DFT results

orthorhombic LuCu₂Si in Cmcm, +2% equibiaxial strain in (100)
functional: r²SCAN
density of states within about 0.2 eV of the Fermi level: 0.356 states/eV per atom
energy relative to the unstrained cell: 5.927 meV/atom
mean in-plane stress, positive in tension: 3.454 GPa

trigonal Hf₂TaZrS₈ in P3m1
functional: r²SCAN+rVV10
bulk modulus: 40 GPa

layered LiCrO2 in R-3m, +0.8% uniaxial strain along [0001]
functional: MACE-MPA-0 (machine-learned potential)
remark: not the ground state
volume: 9.3 Å³/atom
measured: unstrained LiCrO2 (R-3m): volume 8.76 Å³/atom (diffraction)

triclinic C₂₀H₁₂N₄NiS₈ in P1̄, at 3 GPa
functional: rVV10
longest distance from C to its first shell of neighbours: 1.500 Å
change in volume: -12.37 %

hexagonal Sr₂CuZn₂Sb₃ in P6₃/mmc
functional: GAM
volume: 28.9 Å³/atom

orthorhombic CrAu₂ in Pnma, at 12 GPa
functional: PBEsol+DMFT
calculated band gap: 0.00 eV

ThBi in P63/mmc
functional: PET-MAD-S 1.6 (machine-learned potential)
lowest optical phonon at the zone centre (negative if imaginary): 77.72 cm⁻¹

hexagonal Pd₂Pb₃ in P6₃/mmc
functional: HSE06
calculated band gap: 0.00 eV

tetragonal Mg₂Hg₃Se₅ in I4̄m2
functional: HSE06
onset of strong absorption (10 per μm): 2.462 eV
reflectance at 589 nm: 23.36 %
refractive index at 589 nm: 2.794
extinction coefficient at 589 nm: 0.434
refractive index at 193 nm: 2.586
extinction coefficient at 193 nm: 1.323

rhombohedral Ag₃InSnBi in R3
functional: PBEsol
formation energy: 0.05 eV/atom

rhombohedral In₂SnI₆ in R3
functional: SevenNet-0+D3(BJ) (machine-learned potential)
volume: 41.4 Å³/atom

monoclinic Si₄CSn₃ in Cm, at 1.5 GPa
functional: PBEsol
volume: 20.9 Å³/atom

rhombohedral AlSCl in R3m, ε_[112̄0] = +1.6%, uniaxial
functional: r²SCAN+D3(BJ)
volume: 23.1 Å³/atom

wurtzite-stannite Cu₂ZnGeSe₄, +0.8% equibiaxial strain in (100)
functional: r²SCANh
calculated smallest direct gap: 0.798 eV
measured: unstrained Cu2ZnGeSe4 (I-4): band gap 1.38 eV (powder, diffuse reflectance)

monoclinic Ca₂LaInS₄ in P2/m
functional: mBJ
calculated smallest direct gap: 0.564 eV

hexagonal SnSSe in P6₃mc
functional: r²SCAN
hole mass (harmonic mean over directions): 0.705 m_e